Calculated properties

## rock salt hafnium nitride (Fm-3m, no. 225), +1.2% [111] uniaxial strain
OFR2 results
density of states within about 0.2 eV of the Fermi level: 0.301 states/eV per atom
mean Fermi velocity: 10.83 10⁵ m/s
energy relative to the unstrained cell: 1.506 meV/atom
uniaxial stress, positive in tension: 3.939 GPa

## K2BrClF2 (I4mm, no. 107)
HSE06 results
lattice constant a: 3.841 Å
lattice constant c: 19.50 Å
density: 2.672 g/cm³
mean distance to the nearest neighbour: 2.418 Å
mean distance from Br to its 2 nearest neighbours: 2.263 Å

## PbF4 (I4/mmm), +0.5% biaxial strain in the (001) plane
LDA results
volume: 13 Å³/atom
experiment: unstrained PbF4 (I4/mmm): volume 14.48 Å³/atom (diffraction)

## IrNi5 (Cmmm, no. 65), under biaxial strain of -2.25% in the (010) plane, other dimensions fixed
BEEF-vdW results
density of states within about 0.2 eV of the Fermi level: 1.551 states/eV per atom
spin polarisation near the Fermi level: -39.38 %
largest spin moment on one atom: 0.625 μB